Simulation summary

Within r²SCAN, NdTiO2N (space group #14) (treated as non-magnetic) is found to have a ρ_calc of 6.57 g cm⁻³ and an electronic DOS g(E_F) of 0.016 per eV per atom. HfTiZn (space group #107) was studied in PBEsol, where its logarithmically averaged phonon energy ħω_log equals 12.8 meV, its London penetration depth λ_L in the clean limit equals 63 nm, its clean-limit coherence length equals 136 nm, its spread of SC gap Δ(k) over the FS equals 35 % and its product λ⟨ω²⟩ of EPC constant and mean square phonon frequency equals 186 meV². HoB2C2 (space group #127) was studied in PBEsol, where its PBEsol (∂P/∂T)_V at 300 K equals 3.01 MPa/K and its magnitude of the average linear CTE at 300 K from PBEsol equals 6.2 ppm/°C. IrTe2 (space group P-3m1) was studied in r2SCAN+rVV10, from the optical spectrum, where its free-carrier plasma energy equals 5.02 eV. As measured, it has a plasma energy of 4.84 eV (roughly, in the basal plane, at 300 K, by optical reflectance, on a single crystal). Within PBEsol, Cs4(N3)3I (space group #204) is found to have a ρ_calc of 3.82 g cm⁻³. Within r²SCAN, Ca2AuAs (space group #225) is found to have a mean atomic volume of 23.6 Å^3/atom. Within r²SCAN, NbRuAs (space group Ima2) is found to have a mean atomic volume of 15.3 Å^3/atom. Within PBEsol, quasi-harmonic to first order, ErPO4 (space group #141) is found to have a c-axis coefficient of thermal expansion α_c at 300 K calculated with PBEsol of 6.0 ppm/°C. Experimentally, it has a linear thermal expansion coefficient of 6 10⁻⁶/K (zircon, 293 to 1273 K, dilatometer). Within PBEsol with independent particles and HSE06's gap, where absorption reaches 1 per μm, KAuPo (space group Pmma) (gap: HSE06, wavelength: 589, thickness: 500) (remark: by direct transitions alone, 0.92 eV above the indirect gap) is found to have a photon energy at which the absorption coefficient reaches 1 μm⁻¹ of 2.63 eV. Within r²SCAN, Li5Nb5W3O24 (space group R3) is found to have a r2SCAN high-frequency relative permittivity of 5.06. MnBr2 (space group P-3m1) was studied in r2SCAN+U, where its ΔE_f equals -1.27 eV atom⁻¹. Experimentally, MnBr2 (P-3m1) has a formation enthalpy of -92 kcal/mol (298 K, from Mn(s) and liquid Br2, evaluated from literature data). Cs2TlInCl6 (space group #14) was studied in r2SCAN+rVV10, where its total magnetic moment per atom equals 0.00 Bohr magnetons per atom.